Calculated properties

1. BaReO3N in P-1: HSE06 hybrid DFT mean atomic volume 17.2 Å³ per atom
2. B2 ZrZn: r2SCAN+rVV10 mean atomic volume 18.2 Å³ per atom; vs measured: volume = 18.56 Å³/atom (diffraction)
3. PH2F3 in P1: r2SCAN+D4 mean atomic volume 11.1 Å³ per atom
4. NbNS in Pmmn: r2SCAN meta-GGA mean atomic volume 17.9 Å³ per atom